Calculated properties

We ran PET-MAD-S 1.6+D3(BJ) (machine-learned potential) on C17H15NO4 (P1) (+2% equibiaxial strain in (001)) and found that its E(ε) − E(0) is 0.203 meV atom⁻¹ and its average in-plane stress (tensile positive) is 0.165 GPa.

Measurements on C32H34N2O2S2 (P-1) at ambient pressure find a volume of 9.44 Å³/atom (173 K, diffraction). When C32H34N2O2S2 (P-1) (3 GPa) is calculated with r²SCAN+D3(BJ), the volume per atom is 7.7 Å³ per atom.

When Cl2CrF2K (P4/mmm) is calculated with r2SCAN (remark: not the ground state), the maximum local spin moment is 2.852 μB.

We ran HSE06 on KOS2V2 (P4/mmm) (-0.8% equibiaxial strain in (001)) and found that its magnetic moment per atom is 0.00 Bohr magnetons per atom.

We ran N12 on GaInS3 (R3m) (remark: doubtful) and found that its harmonic mean of the directional hole effective masses is 1.539 m_0.

As measured, AgGaSe2 (I-42d) at ambient pressure has a volume of 24.26 Å³/atom (diffraction). When chalcopyrite AgGaSe2 (I-42d) (at 1 GPa) is calculated with HSE06, the volume per atom is 24.6 Å³ per atom.

We ran r2SCAN on Cu5Pd4 (Immm) and found that its Debye temperature derived from elastic moduli is 322.9 K.

We ran PBEsol on Cd4Pb2Se3Te3 (Cm) and found that its CBM effective mass is 0.30 m_0.